First-principles data

In experiments on ZrSiO4 (I41/amd), the shear modulus is 109.3 GPa (single crystal, 295 K, Voigt-Reuss-Hill average of measured adiabatic elastic constants), the Young's modulus is 207 GPa (zircon, ceramic, sintered, 5-15% porosity), the Poisson's ratio is 0.25 (zircon, 298 K), the C11 is 423.7 GPa (zircon, single crystal), the C12 is 70.3 GPa (zircon, single crystal, nonmetamict) and the C13 is 149.5 GPa (zircon, single crystal, nonmetamict). We ran r2SCAN0 on zirconium silicate (ZrSiO₄) (I4₁/amd) and found that its isotropic shear modulus is 113 GPa, its polycrystalline elastic modulus E is 294 GPa, its Poisson's ratio (polycrystalline average) is 0.297, its second-order elastic constant C11 is 446 GPa, its second-order elastic constant C12 is 70.9 GPa and its second-order elastic constant C13 is 163 GPa. In experiments on Bi2S3 (Pnma), the formation enthalpy is -143.1 kJ/mol, or -0.2966 eV/atom (298 K, tabulated standard enthalpy of formation). When bismuthinite (bismuth sulfide) is calculated with optB86b-vdW, the formation energy from the elements is -0.43 eV atom⁻¹. When TiNi (Pm-3m) is measured, a = 2.996 Å (cubic, X-ray diffraction). When nitinol austenite is calculated with DFT (PBEsol), the unit-cell edge length a is 2.970 Å. We ran G0W0@r2SCAN, plus r2SCAN's shift by spin-orbit coupling on B₂CsNbO₆ (Pmn2₁) (geometry optimized with r2SCAN) and found that its calculated band gap is 5.80 eV.